Relaxed structures from a DFT study of Ge on Te's site in CdTe (F-43m)

They can include metastable forms and reference structures, such as a clean host or a free molecule. Learned potentials proposed many of the starting structures, and made any amorphous part.

A periodic cell (Cd27GeTe26, charge -2), relaxed in r2SCAN+rVV10 with forces of up to 0.14 eV/Å left:
54
Lattice="9.7754 0 -9.7754 0 9.7754 -9.7754 9.7754 9.7754 0" pbc="T T T"
Cd 16.302 16.328 -19.512
Cd 12.907 12.874 -19.404
Cd 9.98 9.975 -19.349
Te 14.651 14.656 -17.976
Ge 11.449 11.451 -17.915
Te 17.951 17.953 -17.947
Cd 12.858 9.907 -16.493
Cd 9.914 12.838 -16.461
Cd 9.76 6.563 -16.278
Cd 6.543 9.762 -16.284
Cd 16.229 13.037 -16.3
Cd 13.015 16.239 -16.306
Te 11.425 8.159 -14.676
Te 14.619 11.348 -14.719
Te 8.136 11.415 -14.668
Te 11.341 14.639 -14.702
Te 17.926 14.621 -14.683
Te 14.649 17.886 -14.691
Cd 9.746 9.755 -13.07
Cd 13.029 13.039 -13.118
Cd 16.285 16.257 -13.06
Cd 9.782 3.27 -12.987
Cd 13.008 6.545 -13.022
Cd 3.279 9.756 -13.022
Cd 16.302 9.872 -13.045
Cd 9.828 16.325 -13.045
Te 11.455 4.867 -11.39
Te 8.138 8.105 -11.419
Te 14.685 8.164 -11.421
Te 4.89 11.412 -11.419
Te 11.387 11.404 -11.438
Te 17.97 11.363 -11.373
Te 14.65 14.621 -11.426
Te 8.144 14.694 -11.42
Te 11.386 17.951 -11.392
Cd 6.573 3.274 -9.797
Cd 9.773 6.469 -9.793
Cd 3.275 6.552 -9.816
Cd 6.486 9.757 -9.805
Cd 13.031 9.793 -9.799
Cd 9.766 13.058 -9.792
Te 11.399 8.134 -8.166
Te 8.125 11.401 -8.17
Te 14.678 11.401 -8.159
Te 11.402 14.68 -8.159
Te 8.17 4.863 -8.116
Te 4.883 8.141 -8.144
Cd 6.536 6.532 -6.557
Cd 3.27 3.276 -6.527
Cd 9.769 9.787 -6.529
Te 4.892 4.908 -4.892
Te 8.141 8.156 -4.885
Te 11.414 11.398 -4.891
Cd 6.517 3.262 -3.259

A periodic cell (Cd27GeTe26), relaxed in r2SCAN+rVV10:
54
Lattice="9.7754 0 -9.7754 0 9.7754 -9.7754 9.7754 9.7754 0" pbc="T T T"
Cd 13.039 13.062 -19.469
Cd 9.893 10.478 -18.87
Te 14.924 14.691 -18.062
Te 17.986 18.062 -17.889
Ge 11.933 11.818 -17.479
Cd 9.751 6.567 -16.278
Cd 13.003 9.82 -16.228
Te 11.479 13.808 -15.543
Te 7.956 11.245 -14.7
Te 14.901 11.285 -14.67
Te 17.927 14.668 -14.652
Te 14.362 17.744 -14.68
Te 11.432 8.113 -14.632
Cd 13.002 12.849 -13.301
Cd 9.711 9.722 -13.082
Cd 16.183 16.267 -13.097
Cd 9.753 3.283 -12.981
Te 14.39 14.656 -11.587
Te 8.046 8.101 -11.46
Te 11.379 11.356 -11.506
Te 8.307 14.67 -11.467
Te 11.455 4.879 -11.407
Te 14.734 8.144 -11.413
Te 4.932 11.475 -11.412
Te 17.983 11.416 -11.275
Te 11.436 18.374 -10.95
Cd 16.063 13.054 -9.971
Cd 9.725 6.485 -9.869
Cd 12.99 9.738 -9.835
Cd 6.508 9.799 -9.785
Cd 9.892 13.029 -9.774
Cd 6.727 16.398 -9.827
Cd 3.27 6.584 -9.745
Te 7.965 4.867 -8.322
Te 11.37 8.062 -8.21
Te 8.236 11.365 -8.198
Te 14.595 11.366 -8.189
Te 4.917 8.179 -8.093
Te 11.418 14.701 -8.124
Cd 9.254 2.736 -7.059
Cd 13.003 6.27 -6.754
Cd 6.617 13.017 -6.56
Cd 3.261 3.259 -6.522
Cd 6.546 6.508 -6.512
Cd 16.045 9.593 -6.502
Cd 9.875 9.785 -6.536
Te 4.902 4.889 -4.904
Te 8.278 8.091 -4.899
Te 11.403 11.428 -4.858
Cd 6.563 3.313 -3.296
Cd 3.257 0.055 -3.2
Cd 3.307 6.522 -3.235
Cd 6.692 9.755 -3.192
Cd 9.595 7.167 -2.644

A periodic cell (Cd27GeTe26, atomic moments summing to 1.1 μB), relaxed in r2SCAN+rVV10:
54
Lattice="9.7754 0 -9.7754 0 9.7754 -9.7754 9.7754 9.7754 0" pbc="T T T"
Cd 16.302 16.284 -19.522
Ge 11.383 11.342 -17.952
Te 17.951 17.959 -17.974
Te 14.637 14.62 -17.924
Cd 9.785 6.58 -16.309
Cd 12.978 10.034 -16.328
Cd 9.864 12.931 -16.322
Cd 16.298 13.058 -16.266
Te 11.443 8.191 -14.698
Te 8.154 11.367 -14.665
Te 11.417 14.625 -14.677
Te 17.936 14.704 -14.678
Te 14.659 17.915 -14.675
Te 14.711 11.41 -14.613
Cd 6.521 6.541 -13.033
Cd 13.002 6.519 -13.044
Cd 9.801 9.754 -13.024
Cd 13.071 13.06 -13.012
Cd 19.521 13.052 -13.038
Cd 9.802 16.283 -13.031
Te 17.868 11.397 -11.461
Te 11.408 4.838 -11.383
Te 8.161 8.13 -11.386
Te 14.648 8.1 -11.391
Te 4.882 11.363 -11.406
Te 11.416 11.405 -11.41
Te 8.154 14.645 -11.398
Te 14.663 14.703 -11.38
Te 11.36 17.952 -11.387
Cd 9.824 0.22 -9.75
Cd 6.529 3.274 -9.793
Cd 9.788 6.495 -9.762
Cd 3.251 6.585 -9.767
Cd 13.04 9.785 -9.778
Cd 9.791 13.03 -9.761
Cd 6.521 9.758 -9.749
Cd 3.216 12.938 -9.72
Te 14.672 11.402 -8.156
Te 8.184 4.832 -8.13
Te 11.405 8.143 -8.148
Te 4.849 8.199 -8.101
Te 8.138 11.408 -8.138
Te 11.408 14.677 -8.15
Cd 6.506 6.516 -6.551
Cd 13.032 6.517 -6.522
Cd 9.771 9.784 -6.516
Cd 16.301 9.755 -6.546
Cd 13.025 13.028 -6.531
Te 4.877 4.877 -4.9
Te 8.157 8.101 -4.906
Te 11.392 11.405 -4.887
Cd 6.514 3.285 -3.26
Cd 6.512 9.701 -3.261
Cd 13.003 9.754 -3.267

A periodic cell (Cd27GeTe26, charge +2), relaxed in r2SCAN+rVV10 with forces of up to 0.13 eV/Å left:
54
Lattice="9.7754 0 -9.7754 0 9.7754 -9.7754 9.7754 9.7754 0" pbc="T T T"
Te 14.599 14.652 -17.935
Te 17.854 17.841 -17.902
Ge 12.868 12.987 -16.454
Te 8.283 11.509 -14.823
Te 11.327 8.091 -14.654
Te 11.391 14.654 -14.73
Te 14.695 11.426 -14.63
Te 17.92 14.692 -14.628
Te 14.734 18.048 -14.592
Cd 9.734 9.853 -13.084
Cd 6.537 6.576 -13.019
Cd 13.013 13.092 -12.91
Te 14.583 8.117 -11.46
Te 11.42 17.838 -11.476
Te 11.353 4.854 -11.376
Te 8.133 8.238 -11.423
Te 11.397 11.373 -11.419
Te 17.896 11.426 -11.429
Te 8.098 14.559 -11.447
Te 14.704 14.695 -11.406
Te 4.731 11.506 -11.271
Cd 9.714 6.562 -9.834
Cd 6.469 9.848 -9.819
Cd 13.004 9.76 -9.767
Cd 9.76 12.994 -9.792
Cd 16.254 13.037 -9.752
Cd 12.982 16.223 -9.768
Cd 12.604 3.097 -9.572
Te 8.176 4.853 -8.193
Te 4.894 8.091 -8.229
Te 11.384 8.101 -8.168
Te 8.134 11.37 -8.157
Te 14.645 11.368 -8.176
Te 11.383 14.586 -8.168
Cd 9.987 3.083 -6.965
Cd 6.492 6.421 -6.558
Cd 9.787 16.224 -6.565
Cd 6.556 0.093 -6.522
Cd 9.782 9.756 -6.548
Cd 13.016 12.985 -6.536
Cd 6.642 13.085 -6.539
Cd 13.105 6.735 -6.445
Cd 3.54 9.423 -6.237
Te 8.085 8.116 -4.97
Te 4.857 4.826 -4.916
Te 11.372 11.367 -4.908
Cd 6.459 3.148 -3.32
Cd 3.221 6.422 -3.277
Cd 9.603 6.533 -3.258
Cd 9.797 13.034 -3.299
Cd 3.249 0.09 -3.22
Cd 6.547 9.704 -3.23
Cd 9.483 9.456 -0.292
Cd 6.519 6.538 -0.165

A periodic cell (Cd27GeTe26, charge +4), relaxed in r2SCAN+rVV10:
54
Lattice="9.7754 0 -9.7754 0 9.7754 -9.7754 9.7754 9.7754 0" pbc="T T T"
Te 17.899 17.898 -17.878
Te 14.678 14.659 -17.815
Ge 12.849 12.956 -16.493
Te 11.324 8.091 -14.659
Te 14.587 11.585 -14.744
Te 11.504 14.647 -14.67
Te 8.139 11.298 -14.65
Te 17.954 14.714 -14.63
Te 14.717 17.941 -14.608
Cd 6.54 6.53 -13.007
Cd 9.79 9.757 -12.981
Cd 12.998 13.051 -12.777
Te 14.548 8.082 -11.493
Te 17.827 11.455 -11.504
Te 8.09 14.574 -11.464
Te 11.294 4.83 -11.421
Te 8.146 8.134 -11.403
Te 4.886 11.295 -11.401
Te 11.369 11.353 -11.368
Te 14.688 14.706 -11.381
Te 11.442 17.885 -11.442
Cd 9.757 6.537 -9.791
Cd 6.56 9.748 -9.759
Cd 13.021 9.742 -9.785
Cd 9.752 13.03 -9.797
Cd 16.178 12.967 -9.771
Cd 12.956 16.213 -9.753
Te 8.117 4.831 -8.263
Te 4.871 8.09 -8.232
Te 11.366 8.124 -8.193
Te 8.178 11.348 -8.189
Te 14.603 11.353 -8.168
Te 11.381 14.583 -8.168
Cd 6.432 6.392 -6.612
Cd 16.222 9.808 -6.552
Cd 9.809 16.222 -6.585
Cd 13.046 6.766 -6.503
Cd 9.769 9.741 -6.542
Cd 6.791 13.049 -6.543
Cd 13.006 12.991 -6.543
Cd 9.314 3.625 -6.143
Cd 3.636 9.313 -6.137
Te 8.057 8.077 -5.019
Te 11.379 11.35 -4.951
Te 4.854 4.806 -4.919
Cd 9.791 12.973 -3.37
Cd 6.448 3.161 -3.313
Cd 3.172 6.39 -3.328
Cd 12.994 9.806 -3.328
Cd 9.588 6.659 -3.16
Cd 6.567 9.628 -3.221
Cd 3.64 3.63 -0.442
Cd 9.382 9.442 -0.4
Cd 6.637 6.67 -0.186

A periodic cell (Cd27GeTe26, charge -1, atomic moments summing to 0.6 μB), relaxed in r2SCAN+rVV10:
54
Lattice="9.7754 0 -9.7754 0 9.7754 -9.7754 9.7754 9.7754 0" pbc="T T T"
Cd 9.919 9.867 -19.437
Te 17.921 17.904 -17.964
Ge 11.405 11.287 -17.922
Te 14.64 14.653 -17.936
Cd 10.007 13.028 -16.524
Cd 12.885 9.863 -16.414
Cd 6.564 9.778 -16.31
Cd 16.245 13.018 -16.29
Cd 13.062 16.318 -16.289
Cd 19.522 16.311 -16.29
Te 8.219 11.452 -14.76
Te 11.415 8.115 -14.667
Te 14.635 11.335 -14.703
Te 17.909 14.626 -14.678
Te 11.417 14.661 -14.693
Te 14.677 17.954 -14.661
Cd 9.764 9.78 -13.098
Cd 16.296 9.811 -13.051
Cd 13.051 13.012 -13.09
Cd 16.285 16.275 -13.057
Cd 3.266 9.786 -12.986
Cd 6.52 12.97 -13.042
Cd 19.526 13.015 -13.01
Te 11.384 4.895 -11.419
Te 14.669 8.141 -11.419
Te 8.104 8.181 -11.445
Te 17.949 11.334 -11.393
Te 11.395 11.395 -11.44
Te 8.139 14.635 -11.432
Te 14.658 14.631 -11.43
Te 11.382 17.901 -11.422
Te 4.803 11.464 -11.33
Cd 3.278 6.541 -9.807
Cd 9.739 6.552 -9.825
Cd 6.455 9.786 -9.783
Cd 13.029 9.789 -9.793
Cd 9.782 13.035 -9.78
Cd 16.326 13.017 -9.822
Cd 12.771 3.262 -9.566
Te 8.163 4.876 -8.183
Te 11.401 8.137 -8.166
Te 8.129 11.399 -8.162
Te 14.673 11.398 -8.164
Te 11.402 14.672 -8.162
Te 4.879 8.132 -8.132
Cd 6.54 6.512 -6.548
Cd 9.787 9.797 -6.534
Cd 13.032 13.044 -6.537
Te 4.912 4.861 -4.896
Te 8.15 8.142 -4.908
Te 11.414 11.4 -4.886
Cd 3.274 6.51 -3.268
Cd 9.781 6.511 -3.289
Cd 6.512 6.504 -0.012

A periodic cell (Cd27GeTe26, charge +1, atomic moments summing to 0.5 μB), relaxed in r2SCAN+rVV10:
54
Lattice="9.7754 0 -9.7754 0 9.7754 -9.7754 9.7754 9.7754 0" pbc="T T T"
Cd 9.88 10.477 -18.944
Te 14.905 14.676 -17.985
Te 17.984 18.073 -17.897
Ge 11.934 11.798 -17.406
Cd 9.766 6.588 -16.293
Te 11.469 13.793 -15.549
Te 11.453 8.183 -14.686
Te 7.95 11.255 -14.711
Te 14.371 17.758 -14.676
Te 14.944 11.337 -14.606
Te 17.948 14.708 -14.647
Cd 12.992 12.872 -13.271
Cd 9.716 9.748 -13.09
Cd 16.176 16.272 -13.092
Cd 9.75 3.287 -12.996
Cd 13.067 6.554 -13.016
Te 14.383 14.676 -11.584
Te 8.073 8.094 -11.487
Te 11.377 11.361 -11.504
Te 8.289 14.666 -11.451
Te 11.448 4.859 -11.378
Te 14.721 8.134 -11.39
Te 4.952 11.413 -11.418
Te 17.962 11.447 -11.283
Te 11.429 18.374 -10.951
Cd 16.031 13.062 -9.969
Cd 9.712 6.489 -9.855
Cd 6.565 9.772 -9.785
Cd 12.984 9.751 -9.824
Cd 9.892 13.03 -9.775
Cd 3.397 13.097 -9.778
Cd 6.709 16.378 -9.811
Cd 3.236 6.573 -9.742
Te 7.942 4.872 -8.332
Te 11.354 8.072 -8.212
Te 8.243 11.366 -8.194
Te 14.589 11.373 -8.187
Te 4.966 8.127 -8.13
Te 11.407 14.697 -8.119
Cd 9.221 2.751 -7.083
Cd 12.977 6.319 -6.73
Cd 6.56 6.481 -6.467
Cd 16.04 9.602 -6.512
Cd 9.871 9.79 -6.526
Cd 6.677 13.014 -6.532
Cd 13.029 13.034 -6.527
Cd 3.461 9.78 -6.427
Te 4.874 4.888 -4.886
Te 8.283 8.088 -4.889
Te 11.397 11.438 -4.861
Cd 6.559 3.328 -3.299
Cd 3.224 0.046 -3.218
Cd 6.704 9.714 -3.163
Cd 9.577 7.159 -2.626

A periodic cell (Cd27GeTe26, charge +3, atomic moments summing to 0.4 μB), relaxed in r2SCAN+rVV10:
54
Lattice="9.7754 0 -9.7754 0 9.7754 -9.7754 9.7754 9.7754 0" pbc="T T T"
Te 17.878 17.857 -17.894
Te 14.759 14.751 -17.82
Ge 12.9 13.003 -16.572
Te 8.129 11.346 -14.666
Te 14.61 11.496 -14.745
Te 11.477 14.688 -14.678
Te 11.322 8.076 -14.644
Te 17.958 14.698 -14.601
Te 14.709 17.998 -14.596
Cd 6.531 6.556 -13.017
Cd 9.786 9.795 -13.011
Cd 13.023 13.048 -12.882
Te 14.568 8.112 -11.483
Te 17.822 11.42 -11.504
Te 8.11 14.579 -11.468
Te 11.42 17.855 -11.459
Te 11.339 4.832 -11.373
Te 8.14 8.176 -11.413
Te 4.83 11.377 -11.355
Te 11.39 11.381 -11.396
Te 14.687 14.693 -11.407
Cd 9.753 6.563 -9.812
Cd 6.525 9.792 -9.783
Cd 13.014 9.757 -9.789
Cd 9.752 13.02 -9.798
Cd 16.205 12.98 -9.785
Cd 12.962 16.205 -9.77
Te 8.116 4.86 -8.262
Te 4.874 8.085 -8.247
Te 11.369 8.139 -8.184
Te 8.162 11.361 -8.177
Te 14.613 11.368 -8.171
Te 11.382 14.583 -8.163
Cd 6.457 6.43 -6.595
Cd 16.251 9.811 -6.568
Cd 9.796 16.215 -6.569
Cd 13.067 6.765 -6.494
Cd 9.764 9.752 -6.53
Cd 6.743 13.048 -6.511
Cd 13.015 12.997 -6.526
Cd 9.421 3.579 -6.235
Cd 3.568 9.339 -6.203
Te 8.073 8.093 -4.99
Te 4.854 4.836 -4.915
Te 11.374 11.369 -4.926
Cd 6.431 3.188 -3.287
Cd 3.194 6.407 -3.281
Cd 6.492 9.683 -3.301
Cd 12.984 9.829 -3.273
Cd 9.802 12.99 -3.299
Cd 9.636 6.57 -3.247
Cd 9.367 9.403 -0.407
Cd 6.587 6.605 -0.198
Cd 3.435 3.474 -0.109

A periodic cell (Cd27GeTe26, charge +3, atomic moments summing to 0.4 μB), relaxed in r2SCAN+rVV10:
54
Lattice="9.7754 0 -9.7754 0 9.7754 -9.7754 9.7754 9.7754 0" pbc="T T T"
Te 17.873 17.865 -17.905
Te 14.701 14.688 -17.844
Ge 12.86 12.944 -16.476
Te 11.337 8.107 -14.67
Te 8.149 11.326 -14.671
Te 14.641 11.514 -14.689
Te 11.478 14.685 -14.637
Te 17.956 14.707 -14.63
Te 14.712 17.96 -14.614
Cd 6.53 6.533 -13.015
Cd 9.781 9.765 -12.997
Cd 13.022 13.051 -12.835
Te 14.57 8.093 -11.474
Te 17.825 11.438 -11.506
Te 8.094 14.576 -11.457
Te 11.415 17.861 -11.465
Te 11.331 4.841 -11.418
Te 8.148 8.137 -11.404
Te 4.875 11.326 -11.401
Te 11.38 11.366 -11.386
Te 14.686 14.703 -11.373
Cd 9.763 6.526 -9.791
Cd 13.017 9.745 -9.79
Cd 6.549 9.762 -9.774
Cd 9.751 13.023 -9.798
Cd 16.211 12.982 -9.767
Cd 12.958 16.236 -9.756
Te 8.126 4.844 -8.229
Te 4.866 8.107 -8.223
Te 11.373 8.126 -8.181
Te 8.162 11.36 -8.177
Te 14.614 11.359 -8.17
Te 11.381 14.59 -8.167
Cd 6.45 6.434 -6.59
Cd 16.248 9.804 -6.558
Cd 9.803 16.239 -6.579
Cd 13.054 6.726 -6.499
Cd 9.762 9.744 -6.539
Cd 13.014 12.998 -6.538
Cd 6.729 13.05 -6.525
Cd 9.485 3.523 -6.255
Cd 3.548 9.437 -6.228
Te 8.074 8.091 -4.99
Te 4.857 4.828 -4.921
Te 11.38 11.358 -4.941
Cd 6.457 3.182 -3.314
Cd 3.197 6.429 -3.316
Cd 6.51 9.659 -3.271
Cd 12.99 9.804 -3.304
Cd 9.795 12.986 -3.338
Cd 9.616 6.569 -3.229
Cd 9.367 9.417 -0.411
Cd 3.516 3.511 -0.267
Cd 6.56 6.574 -0.155

A periodic cell (Cd27GeTe26, charge +2), relaxed in r2SCAN+rVV10:
54
Lattice="9.7754 0 -9.7754 0 9.7754 -9.7754 9.7754 9.7754 0" pbc="T T T"
Te 14.77 14.541 -17.88
Te 18.068 17.839 -17.871
Cd 6.677 9.765 -16.287
Cd 13.054 16.129 -16.293
Ge 10.822 11.934 -16.105
Cd 12.824 9.991 -15.876
Te 11.383 14.315 -14.796
Te 14.711 17.863 -14.773
Te 8.491 11.361 -14.736
Te 17.956 14.639 -14.637
Te 11.425 7.992 -14.518
Te 14.791 11.424 -14.529
Cd 6.742 13.042 -13.152
Cd 9.729 16.073 -13.176
Cd 16.307 16.299 -13.067
Cd 9.849 9.689 -12.903
Cd 13.086 13.016 -12.936
Te 5.027 11.316 -11.618
Te 11.448 17.753 -11.62
Te 8.043 8.214 -11.421
Te 8.239 14.558 -11.351
Te 14.588 14.773 -11.432
Te 11.351 4.823 -11.328
Te 14.759 8.06 -11.342
Te 11.525 11.296 -11.344
Te 17.965 11.489 -11.339
Cd 9.812 6.723 -9.858
Cd 16.131 13.068 -9.841
Cd 3.254 6.602 -9.697
Cd 13.154 9.703 -9.688
Cd 6.45 9.801 -9.688
Cd 9.897 12.932 -9.749
Cd 6.619 16.23 -9.717
Te 7.631 5.452 -8.491
Te 8.213 11.326 -8.154
Te 11.49 14.601 -8.154
Te 11.48 8.068 -8.093
Te 4.551 8.483 -8.053
Te 14.775 11.365 -8.094
Cd 9.38 3.577 -7.805
Cd 3.34 3.241 -6.515
Cd 0.13 6.394 -6.472
Cd 9.805 9.707 -6.517
Cd 6.657 12.934 -6.478
Cd 6.189 6.84 -6.42
Te 11.432 11.377 -4.95
Te 4.952 4.842 -4.865
Te 8.162 8.102 -4.875
Cd 13.054 9.728 -3.401
Cd 9.842 12.993 -3.321
Cd 3.339 6.415 -3.151
Cd 6.605 9.737 -3.167
Cd 9.483 9.326 -0.462
Cd 3.742 3.537 -0.445

A periodic cell (Cd27GeTe26, charge +2), relaxed in r2SCAN+rVV10:
54
Lattice="9.7754 0 -9.7754 0 9.7754 -9.7754 9.7754 9.7754 0" pbc="T T T"
Cd 9.535 9.789 -19.179
Te 17.561 17.668 -18.026
Te 14.547 14.514 -17.846
Ge 10.354 10.866 -16.893
Cd 10.326 13.301 -16.055
Te 11.135 8.742 -15.364
Te 8.118 11.265 -15.005
Te 18.026 14.71 -14.655
Te 14.828 11.555 -14.574
Te 14.622 17.869 -14.533
Te 11.566 14.939 -14.301
Cd 9.717 9.897 -13.089
Cd 6.584 6.507 -13.011
Cd 12.942 19.505 -12.957
Cd 13.149 13.096 -12.893
Cd 9.752 16.509 -12.758
Te 5.068 11.323 -11.584
Te 11.366 4.844 -11.468
Te 8.289 8.111 -11.457
Te 14.614 8.191 -11.501
Te 11.401 11.417 -11.478
Te 8.084 14.589 -11.513
Te 17.993 11.393 -11.318
Te 14.79 14.702 -11.286
Te 11.353 18.114 -11.093
Cd 9.777 13.062 -9.851
Cd 3.278 6.547 -9.765
Cd 6.704 9.793 -9.834
Cd 12.975 9.796 -9.817
Cd 6.625 3.276 -9.691
Cd 9.819 6.518 -9.716
Te 5.119 8.067 -8.233
Te 8.239 11.406 -8.162
Te 14.64 11.392 -8.226
Te 11.401 14.661 -8.21
Te 11.451 8.136 -8.144
Te 8.412 4.735 -8.05
Cd 9.678 16.292 -6.729
Cd 6.769 6.47 -6.567
Cd 16.048 9.597 -6.602
Cd 12.963 12.965 -6.617
Cd 13.046 6.563 -6.481
Cd 9.817 9.76 -6.515
Cd 6.688 13.087 -6.547
Cd 3.946 9.531 -6.24
Te 4.888 4.88 -5.112
Te 8.205 8.147 -4.854
Te 11.445 11.358 -4.894
Cd 6.582 3.274 -3.544
Cd 9.76 12.933 -3.319
Cd 6.637 9.812 -3.224
Cd 3.542 6.221 -3.117
Cd 3.634 3.452 -0.431
Cd 6.274 6.298 -0.156

A periodic cell (Cd27GeTe26, charge +1, atomic moments summing to 0.6 μB), relaxed in r2SCAN+rVV10 with forces of up to 0.18 eV/Å left:
54
Lattice="9.7754 0 -9.7754 0 9.7754 -9.7754 9.7754 9.7754 0" pbc="T T T"
Ge 11.703 11.067 -18.218
Te 17.955 17.959 -17.954
Te 14.687 14.642 -17.91
Cd 9.786 6.573 -16.295
Cd 13.062 9.902 -16.281
Cd 16.309 13.03 -16.258
Te 11.437 8.177 -14.675
Te 17.935 14.688 -14.678
Te 14.672 17.912 -14.658
Te 8.107 11.327 -14.614
Te 14.718 11.385 -14.606
Te 11.494 14.65 -14.628
Cd 19.523 13.036 -13.053
Cd 6.523 6.511 -13.035
Cd 9.825 9.751 -12.987
Cd 6.482 13.023 -12.974
Cd 13.073 12.982 -12.966
Cd 9.801 16.278 -13.009
Te 17.88 11.386 -11.454
Te 11.393 4.859 -11.412
Te 8.139 8.134 -11.403
Te 14.66 8.094 -11.388
Te 11.411 11.387 -11.362
Te 8.165 14.62 -11.394
Te 14.657 14.682 -11.391
Te 11.398 17.927 -11.385
Te 4.84 11.35 -11.342
Cd 9.791 0.141 -9.793
Cd 3.251 6.535 -9.758
Cd 9.811 6.542 -9.8
Cd 13.047 9.744 -9.766
Cd 16.241 12.982 -9.811
Cd 6.566 16.291 -9.775
Cd 13.006 3.293 -9.731
Cd 6.541 9.758 -9.739
Cd 9.79 13.03 -9.727
Te 8.125 4.866 -8.219
Te 4.877 8.149 -8.122
Te 11.401 8.131 -8.134
Te 8.145 11.392 -8.122
Te 14.634 11.392 -8.139
Te 11.403 14.674 -8.128
Cd 16.268 9.751 -6.564
Cd 6.513 6.499 -6.519
Cd 13.071 6.541 -6.549
Cd 9.774 9.772 -6.504
Cd 13.005 13.03 -6.503
Cd 9.448 3.583 -6.164
Te 4.893 4.847 -4.882
Te 8.169 8.085 -4.895
Te 11.391 11.386 -4.875
Cd 3.268 6.511 -3.278
Cd 6.53 9.686 -3.256
Cd 13.021 9.755 -3.27

A periodic cell (Cd27GeTe26, charge +1, atomic moments summing to 0.6 μB), relaxed in r2SCAN+rVV10:
54
Lattice="9.7754 0 -9.7754 0 9.7754 -9.7754 9.7754 9.7754 0" pbc="T T T"
Ge 11.633 11.021 -18.275
Te 17.903 17.956 -17.98
Te 14.627 14.623 -17.933
Cd 13.043 9.917 -16.378
Cd 9.764 6.587 -16.325
Cd 16.299 13.05 -16.296
Te 11.438 8.193 -14.731
Te 14.669 11.406 -14.674
Te 17.928 14.692 -14.708
Te 14.673 17.913 -14.677
Te 8.117 11.346 -14.643
Te 11.473 14.711 -14.598
Cd 6.533 6.52 -13.052
Cd 19.522 13.056 -13.068
Cd 9.842 9.768 -13.025
Cd 13.064 12.996 -12.995
Cd 9.787 16.364 -12.967
Te 17.813 11.42 -11.519
Te 11.401 4.843 -11.417
Te 8.18 8.125 -11.437
Te 14.614 8.118 -11.415
Te 4.885 11.341 -11.395
Te 11.392 11.416 -11.383
Te 8.141 14.668 -11.406
Te 14.653 14.692 -11.419
Te 11.41 17.993 -11.341
Cd 9.663 0.184 -9.818
Cd 3.268 6.537 -9.77
Cd 9.831 6.541 -9.803
Cd 16.259 6.52 -9.792
Cd 6.577 9.742 -9.779
Cd 13.02 9.779 -9.778
Cd 3.245 12.997 -9.783
Cd 16.226 13.006 -9.814
Cd 9.769 13.066 -9.755
Te 8.138 4.868 -8.232
Te 8.141 11.409 -8.153
Te 11.395 14.694 -8.151
Te 4.912 8.145 -8.145
Te 11.389 8.157 -8.14
Te 14.622 11.414 -8.149
Cd 13.05 6.554 -6.557
Cd 16.254 9.775 -6.571
Cd 6.53 6.506 -6.524
Cd 9.763 9.809 -6.514
Cd 12.996 13.06 -6.521
Cd 9.443 3.639 -6.142
Te 4.887 4.872 -4.9
Te 8.16 8.119 -4.902
Te 11.394 11.408 -4.888
Cd 3.234 6.523 -3.303
Cd 6.459 9.705 -3.31
Cd 13.021 9.763 -3.3
Cd 6.495 3.281 -3.234

A periodic cell (Cd27GeTe26, charge +2), relaxed in r2SCAN+rVV10:
54
Lattice="9.7754 0 -9.7754 0 9.7754 -9.7754 9.7754 9.7754 0" pbc="T T T"
Cd 12.565 12.637 -19.257
Te 14.673 14.67 -17.916
Te 17.836 17.827 -17.921
Ge 12.936 12.982 -16.583
Te 11.363 8.097 -14.651
Te 8.143 11.392 -14.697
Te 14.693 11.477 -14.695
Te 11.457 14.701 -14.698
Te 17.984 14.71 -14.592
Te 14.717 18.009 -14.593
Cd 6.558 6.576 -13.009
Cd 9.789 9.819 -13.044
Cd 13.022 13.05 -12.942
Te 14.586 8.143 -11.477
Te 17.884 11.442 -11.481
Te 8.118 14.586 -11.478
Te 11.412 17.874 -11.481
Te 8.169 8.203 -11.406
Te 11.392 11.4 -11.402
Te 14.676 14.7 -11.427
Te 11.485 4.791 -11.309
Te 4.751 11.494 -11.292
Cd 9.817 6.528 -9.875
Cd 6.49 9.851 -9.854
Cd 12.987 9.756 -9.774
Cd 9.736 13.016 -9.783
Cd 16.206 12.992 -9.806
Cd 12.952 16.229 -9.788
Te 8.115 4.89 -8.291
Te 4.885 8.105 -8.274
Te 11.377 8.116 -8.161
Te 8.126 11.379 -8.163
Te 14.62 11.375 -8.178
Te 11.377 14.602 -8.164
Cd 6.476 6.463 -6.611
Cd 16.268 9.813 -6.566
Cd 9.796 16.256 -6.564
Cd 13.154 6.71 -6.528
Cd 9.777 9.781 -6.55
Cd 13 12.992 -6.525
Cd 6.695 13.147 -6.537
Cd 9.512 3.534 -6.37
Cd 3.606 9.396 -6.225
Te 8.09 8.111 -4.991
Te 4.873 4.846 -4.949
Te 11.376 11.375 -4.899
Cd 6.408 3.195 -3.273
Cd 0.094 3.299 -3.252
Cd 3.236 6.408 -3.273
Cd 9.648 6.554 -3.282
Cd 6.542 9.706 -3.279
Cd 3.276 0.096 -3.239
Cd 9.407 9.428 -0.351
Cd 6.518 6.535 -0.21
